monoclinic CdGa₅Al₅O₁₆ (Cm, monoclinic), neutral O vacancy (site 4 of 12), 27 atoms per supercell by r²SCAN+D4 -> calculated width of the largest electronic gap close to EF 1.937 eV, calculated energy gap between occupied and unoccupied states 1.937 eV
post-perovskite MgGeO₃ (Cmcm, orthorhombic), Sr substitutional on Mg, site fraction 1/6 by DFT (r2SCAN) -> calculated width of the largest electronic gap close to EF 3.364 eV, calculated energy gap between occupied and unoccupied states 3.364 eV; vs expt.: undoped MgGeO3 (Pbca): optical gap = 5.68 eV (polycrystal, 295 K, diffuse reflectance)
CaGeO3 wollastonite (P-1), Ag substituting for Ca (site 3 of 3), 1 in 6 by hybrid DFT (HSE06) -> calculated width of the largest electronic gap close to EF 2.433 eV, calculated energy gap between occupied and unoccupied states 1.803 eV, net spin magnetic moment per cell 1 μ_B, highest spin magnetic moment among all atomic sites 0.514 μ_B
orthorhombic ordered GaP₀.₈₇₅As₀.₁₂₅ (Fmm2, orthorhombic), neutral interstitial P, 32 atoms per supercell by hybrid DFT (HSE06) -> calculated width of the largest electronic gap close to EF 0.936 eV, calculated energy gap between occupied and unoccupied states 0.000 eV